* Al$_{4}$NPBi$_{2}$ (Pm, #6): MACE-MPA-0 (machine-learned potential) (remark: doubtful: it relaxed to a cell whose proportions differ from the given one's by over 8%) shear modulus (Hill average) 13.53 GPa, Young's modulus (Hill average) 37.65 GPa, Poisson's ratio (Hill average) 0.392, longitudinal speed of sound in a polycrystal 3.798 km/s, transverse speed of sound in a polycrystal 1.601 km/s, elastic Debye temperature 191.0 K
* MgB$_{2}$Se$_{2}$S$_{2}$ (Cm, #8): PET-OMat-S+D3(BJ) (machine-learned potential) shear modulus (Hill average) 28.10 GPa, Young's modulus (Hill average) 67.48 GPa, highest zone-centre vibration of the computed cell 748.5 cm⁻¹, energy of mixing from MgB2S4 and MgB2Se4 in the I4/m structure 5.215 meV/atom, Poisson's ratio (Hill average) 0.201, longitudinal speed of sound in a polycrystal 4.603 km/s
* Ir$_{2}$RhCo$_{2}$ (Cmcm, #63): PET-OMat-S (machine-learned potential) shear modulus (Hill average) 149.8 GPa, Young's modulus (Hill average) 367.2 GPa, highest zone-centre vibration of the computed cell 245.1 cm⁻¹, energy of mixing from Rh3Co2 and Ir3Co2 in the I4/mmm structure -5.689 meV/atom, Poisson's ratio (Hill average) 0.225, longitudinal speed of sound in a polycrystal 5.214 km/s
* RbNaMg$_{2}$Sb$_{2}$ (P4mm, #99): PBEsol shear modulus (Hill average) 11.20 GPa, Young's modulus (Hill average) 28.10 GPa, elastic constant C11 56.94 GPa, elastic constant C12 6.71 GPa, elastic constant C13 12.59 GPa
* NaAgMgSiTe4 (I-4): PBEsol shear modulus (Hill average) 7.46 GPa, Young's modulus (Hill average) 20.75 GPa, elastic constant C11 49.50 GPa, elastic constant C12 31.35 GPa, elastic constant C13 29.25 GPa
* B$_{5}$N$_{2}$P$_{2}$As (Cm, #8): SevenNet-l3i5 (machine-learned potential) (remark: doubtful: it relaxed to a cell whose proportions differ from the given one's by over 8%) shear modulus (Hill average) 131.9 GPa, Young's modulus (Hill average) 321.8 GPa, Poisson's ratio (Hill average) 0.220, Vickers hardness (empirical estimate) 19.92 GPa, longitudinal speed of sound in a polycrystal 9.654 km/s, transverse speed of sound in a polycrystal 5.786 km/s
* stishovite (SiO2) (P42/mnm): PET-OMAD-S (machine-learned potential) shear modulus (Hill average) 203.4 GPa, Young's modulus (Hill average) 491.7 GPa, elastic constant C11 401.4 GPa, elastic constant C12 190.8 GPa, elastic constant C13 179.9 GPa, elastic constant C33 687.0 GPa [lab value: shear modulus = 220.3 GPa (stishovite), Young's modulus = 536.2 GPa (stishovite), C11 = 453 GPa (stishovite (rutile structure), 298 K), C12 = 211 GPa (stishovite (rutile structure), 298 K), C13 = 192 GPa (single crystal, Brillouin scattering), C33 = 776 GPa (stishovite (rutile structure), 298 K)]
* In$_{2}$Ga$_{3}$Sb$_{5}$ (R3m, #160): PET-MAD-S 1.6 (machine-learned potential) shear modulus (Hill average) 24.36 GPa, Young's modulus (Hill average) 61.80 GPa, elastic constant C11 79.76 GPa, elastic constant C12 27.22 GPa, elastic constant C13 23.94 GPa, elastic constant C33 90.74 GPa
* trigonal Li3LuAs2 (lithium lutetium arsenide) (P-3m1, No. 164): PBEsol shear modulus (Hill average) 50.65 GPa, Young's modulus (Hill average) 118.3 GPa, elastic constant C11 136.1 GPa, elastic constant C12 24.70 GPa, elastic constant C13 23.13 GPa, elastic constant C33 120.0 GPa
* MnPdPt$_{2}$O$_{6}$ (Cmmm, #65): MACE-MPA-0 (machine-learned potential) (remark: not the ground state) shear modulus (Hill average) 64.60 GPa, Young's modulus (Hill average) 172.3 GPa, highest zone-centre vibration of the computed cell 663.9 cm⁻¹, energy of mixing from MnPt3O6 and MnPd3O6 in the Cmmm structure -31.48 meV/atom, Poisson's ratio (Hill average) 0.334, longitudinal speed of sound in a polycrystal 5.322 km/s
* Ba$_{2}$HgP$_{2}$ (I4/mmm, #139): SOGGA shear modulus (Hill average) 10.08 GPa, Young's modulus (Hill average) 27.13 GPa, elastic constant C11 63.39 GPa, elastic constant C12 28.81 GPa, elastic constant C13 2.37 GPa, elastic constant C33 71.87 GPa
* Ba$_{2}$Cu$_{2}$In (Immm, #71): PET-MAD-S 1.6 (machine-learned potential) shear modulus (Hill average) 13.79 GPa, Young's modulus (Hill average) 36.45 GPa, Poisson's ratio (Hill average) 0.322, longitudinal speed of sound in a polycrystal 2.931 km/s, transverse speed of sound in a polycrystal 1.502 km/s, elastic Debye temperature 164.8 K
* LaScGe$_{2}$O$_{7}$ (C2, #5): PBEsol shear modulus (Hill average) 44.85 GPa, Young's modulus (Hill average) 119.4 GPa, Poisson's ratio (Hill average) 0.331, longitudinal speed of sound in a polycrystal 6.022 km/s, transverse speed of sound in a polycrystal 3.028 km/s
* YTiRuAg (P4mm, #99): PET-MAD-S 1.6 (machine-learned potential) shear modulus (Hill average) 45.77 GPa, Young's modulus (Hill average) 118.9 GPa, elastic constant C11 205.4 GPa, elastic constant C12 47.66 GPa, elastic constant C13 60.52 GPa, elastic constant C33 145.7 GPa
* Ni$_{3}$CuAl$_{2}$ (P4/mmm, #123): MACE-MPA-0 (machine-learned potential) shear modulus (Hill average) 55.20 GPa, Young's modulus (Hill average) 148.7 GPa, elastic constant C11 180.8 GPa, elastic constant C12 158.4 GPa, elastic constant C13 144.3 GPa, elastic constant C33 205.1 GPa
* LaNiB$_{2}$ (Amm2, #38): PET-OMat-S (machine-learned potential) shear modulus (Hill average) 41.23 GPa, Young's modulus (Hill average) 110.4 GPa, highest zone-centre vibration of the computed cell 968.5 cm⁻¹, Poisson's ratio (Hill average) 0.339, longitudinal speed of sound in a polycrystal 5.346 km/s, transverse speed of sound in a polycrystal 2.638 km/s